{"compound": "tetragonal strontium lead ruthenium oxide SrPbRu2O6", "space_group": "I-42m", "method": "MACE-MPA-0 (machine-learned potential)", "remark": "without LO-TO splitting", "highest optical phonon frequency at Γ [1/cm]": 557}
{"compound": "Y2InGaO6", "space_group": "R3", "system": "on the lattice of Sc2InGaO6", "method": "MACE-MPA-0 (machine-learned potential)", "remark": "without LO-TO splitting", "highest optical phonon frequency at Γ [1/cm]": 693}
{"compound": "CuPt-ordered InGaAs2", "method": "revPBE+D3(BJ)", "remark": "without LO-TO splitting", "highest optical phonon frequency at Γ [1/cm]": 255}
{"compound": "cubic cesium platinum gold oxide Cs2PtAuO6", "space_group": "Fm-3m", "method": "SevenNet-l3i5 (machine-learned potential)", "remark": "without LO-TO splitting", "highest optical phonon frequency at Γ [1/cm]": 429}
{"compound": "WC-type VN", "method": "DFT-PBE", "remark": "without LO-TO splitting", "highest optical phonon frequency at Γ [1/cm]": 583}
{"compound": "tetragonal ruthenium vanadium nickel silicide RuVNi2Si8", "space_group": "P4/mmm", "method": "PET-OMat-S (machine-learned potential)", "remark": "without LO-TO splitting", "highest optical phonon frequency at Γ [1/cm]": 424}
{"compound": "rhombohedral Hg7S6Se", "space_group": "R3m", "method": "Stillinger-Weber (force field)", "remark": "without LO-TO splitting", "highest optical phonon frequency at Γ [1/cm]": 347}
{"compound": "orthorhombic Zr2SiGe", "space_group": "Pmmm", "system": "lattice parameters set to Ti2SiGe values", "method": "DFT-PBEsol", "remark": "without LO-TO splitting", "highest optical phonon frequency at Γ [1/cm]": 427}
{"compound": "orthorhombic AlB3N2P2", "space_group": "Imm2", "method": "GFN1-xTB (tight binding)", "remark": "doubtful: it relaxed to a cell whose proportions differ from the given one's by over 8%; without LO-TO splitting", "highest optical phonon frequency at Γ [1/cm]": 1205}
{"compound": "GaAlN2", "space_group": "P3m1", "method": "DFT-PBEsol", "remark": "without LO-TO splitting", "highest optical phonon frequency at Γ [1/cm]": 700}
{"compound": "orthorhombic cadmium mercury sulfide CdHg4S5", "space_group": "Imm2", "method": "Stillinger-Weber (force field)", "remark": "without LO-TO splitting", "highest optical phonon frequency at Γ [1/cm]": 360}
{"compound": "tetragonal CoNiIn2 intermetallic", "space_group": "P4/mmm", "system": "-2.4% (001) biaxial strain, out-of-plane dimension fixed", "method": "DFT-PBEsol", "remark": "without LO-TO splitting", "highest optical phonon frequency at Γ [1/cm]": 219}
{"compound": "hexagonal scandium bismuth aluminum oxide ScBi2AlO6", "space_group": "P-6m2", "method": "MACE-MPA-0+D3(BJ) (machine-learned potential)", "remark": "without LO-TO splitting", "highest optical phonon frequency at Γ [1/cm]": 713}
{"compound": "rhombohedral Ga4SbP4As", "space_group": "R3m", "method": "GFN1-xTB (tight binding)", "remark": "without LO-TO splitting", "highest optical phonon frequency at Γ [1/cm]": 340}
{"compound": "FeSi-type CoSi", "system": "+1% (001) biaxial strain, out-of-plane dimension fixed", "method": "DFT-PBEsol", "remark": "without LO-TO splitting", "highest optical phonon frequency at Γ [1/cm]": 428, "lab value": "unstrained CoSi (P213): highest zone-centre phonon = 420 cm⁻¹ (single crystal, infrared reflectivity)"}
{"compound": "cubic W2Ni intermetallic", "space_group": "Fm-3m", "method": "SevenNet-l3i5 (machine-learned potential)", "remark": "without LO-TO splitting", "highest optical phonon frequency at Γ [1/cm]": 228}
{"compound": "Ag2SeBr6", "space_group": "Fm-3m", "method": "DFT-PBEsol", "remark": "without LO-TO splitting", "highest optical phonon frequency at Γ [1/cm]": 237}
{"compound": "tetragonal Pb4SSe3", "space_group": "P4/mmm", "system": "under uniaxial strain of -1.5% in the [001] direction", "method": "GFN1-xTB (tight binding)", "remark": "without LO-TO splitting", "highest optical phonon frequency at Γ [1/cm]": 250}
{"compound": "rhombohedral tin silicide Sn2Si3", "space_group": "R-3m", "system": "lattice parameters set to Ge2Si3 values", "method": "DFT-PBEsol", "remark": "without LO-TO splitting", "highest optical phonon frequency at Γ [1/cm]": 530}
{"compound": "cubic LaAlO3", "space_group": "Pm-3m", "system": "+2% (111) biaxial strain, out-of-plane dimension fixed", "method": "DFT (r2SCAN)", "remark": "without LO-TO splitting", "highest optical phonon frequency at Γ [1/cm]": 620}
{"compound": "cubic Cd2AgZn intermetallic", "space_group": "Fm-3m", "method": "DFT (r2SCAN)", "remark": "without LO-TO splitting", "highest optical phonon frequency at Γ [1/cm]": 128}
{"compound": "spinel Y2CdS4", "space_group": "Fd-3m", "system": "(001) biaxial strain, ε = +1%", "method": "DFT-PBEsol", "remark": "without LO-TO splitting", "highest optical phonon frequency at Γ [1/cm]": 328}
{"compound": "double perovskite MgBa2TeO6", "method": "DFT (r2SCAN)", "remark": "without LO-TO splitting", "highest optical phonon frequency at Γ [1/cm]": 718, "lab value": "highest zone-centre phonon = 724 cm⁻¹ (powder, Raman)"}
{"compound": "trigonal cadmium zinc sulfide CdZnS2", "space_group": "P3m1", "system": "lattice parameters set to CdZnSe2 values", "method": "CHGNet 0.3.0+D3(BJ) (machine-learned potential)", "remark": "without LO-TO splitting", "highest optical phonon frequency at Γ [1/cm]": 229}
{"compound": "cubic Ag2O", "space_group": "Pn-3m", "method": "DFT-PBEsol", "remark": "without LO-TO splitting", "highest optical phonon frequency at Γ [1/cm]": 566, "lab value": "highest zone-centre phonon = 540 cm⁻¹ (powder, 300 K, far-infrared absorption)"}
{"compound": "GeS", "system": "ultrathin sheet", "method": "DFT-PBE", "remark": "without LO-TO splitting", "highest optical phonon frequency at Γ [1/cm]": 334}
{"compound": "A15 Ti3Ir", "method": "DFT-PBE", "remark": "without LO-TO splitting", "highest optical phonon frequency at Γ [1/cm]": 318}
{"compound": "trigonal Te", "space_group": "P3_221", "system": "at p = 1 GPa", "method": "PBE+D3(BJ)", "remark": "without LO-TO splitting", "highest optical phonon frequency at Γ [1/cm]": 128, "lab value": "Te (P3121) at ambient pressure: highest zone-centre phonon = 141.2 cm⁻¹ (powder, Raman)"}
{"compound": "cubic gallium aluminum nitride GaAl3N4", "space_group": "P-43m", "method": "PBEsol+D3(BJ)", "remark": "without LO-TO splitting", "highest optical phonon frequency at Γ [1/cm]": 716}
{"compound": "trigonal NiZnSn2 intermetallic", "space_group": "P-3m1", "system": "-3% (0001) biaxial strain, out-of-plane dimension fixed", "method": "SevenNet-l3i5 (machine-learned potential)", "remark": "without LO-TO splitting", "highest optical phonon frequency at Γ [1/cm]": 225}
{"compound": "CaSe2", "space_group": "I4/mmm", "method": "PBE+D3(BJ)", "remark": "without LO-TO splitting", "highest optical phonon frequency at Γ [1/cm]": 250}
{"compound": "Mg2AsCl", "space_group": "P3m1", "system": "-1.2% biaxial strain in the (0001) plane", "method": "DFT-PBEsol", "remark": "without LO-TO splitting", "highest optical phonon frequency at Γ [1/cm]": 336}